DFT results

Q: What does r2SCAN give for monoclinic Hf2Ti4PdSb [Pm, #6]?
A: The average volume per atom is 18.1 Å^3/atom.

In the lab, unstrained FeB (Pnma) shows a volume of 8.23 Å³/atom (300 K, diffraction).
Task: estimate the CHGNet 0.3.0 (machine-learned potential) result for orthorhombic FeB [Cmcm, #63] (+0.5% uniaxial strain along [010]).
Answer: average volume per atom 8.0 Å^3/atom

In experiments on NiFe (P4/mmm), the volume is 11.49 Å³/atom (diffraction).
Task: estimate the OFR2 result for L10 NiFe [P4/mmm].
Answer: average volume per atom 10.8 Å^3/atom

Task: estimate the PET-MAD-S 1.6 (machine-learned potential) result for tetragonal Sr2Zn3Ga4Pb [P-4m2, #115] (+1.6% uniaxial strain along [110]).
Answer: average volume per atom 22.1 Å^3/atom